Calculated properties

MoCo3Si5 (space group I-4m2, #119) | SCAN+rVV10 | volume 13.0 Å³/atom
C13H6Cl2N3O2 (space group P21/c), -1.5% biaxial strain in the (001) plane | r²SCAN+rVV10 | volume 11.5 Å³/atom; vs observed: unstrained C13H6Cl2N3O2 (P21/c): volume = 12.42 Å³/atom (293 K, diffraction)
In3Al2N4Sb (space group R3m, #160), at p = 3 GPa | DFT-PBEsol | volume 16.0 Å³/atom
K2LiBi (space group Cmcm, #63) | PET-MAD-S 1.6 (machine-learned potential) | volume 37.6 Å³/atom
Mg3Zn3S4Se2 (space group P3m1) | DFT-HSE06 | volume 22.4 Å³/atom
C2N2S (space group Pbca, #61) | rVV10 | volume 16.9 Å³/atom; vs observed: volume = 18.88 Å³/atom (diffraction)
Hf3Ta3GeSi2 (space group P-62m, #189) | DFT-HSE06 | volume 17.8 Å³/atom
NaMg2AlSeS3 (space group Cm) | DFT-HSE06 | volume 23.5 Å³/atom
cubic double perovskite Ba2GdNbO6 | PET-OMat-S (machine-learned potential) | volume 16.0 Å³/atom; vs observed: Ba2GdNbO6 (I4/m): volume = 15.33 Å³/atom (diffraction)
Ir2CuAl4 (space group R-3m), +1.5% biaxial strain in the (0001) plane | PET-OMAD-S (machine-learned potential) | volume 14.8 Å³/atom
VAu5As (space group P4/mmm, #123) | DFT (LDA) (remark: not the ground state) | volume 17.4 Å³/atom
TaIr3Al2 (space group P4/mmm), at 5 GPa | PET-OMAD-S (machine-learned potential) | volume 13.8 Å³/atom